[r2SCAN+rVV10] ScOBr (Pnma): mean atomic volume = 20.1 Å3/atom [experimental value: ScOBr (Pmmn): volume = 20.36 Å³/atom (293 K, diffraction)]
[DFT-r2SCAN] Sc1 Tc2 (P6_3/mmc): mean atomic volume = 16.8 Å3/atom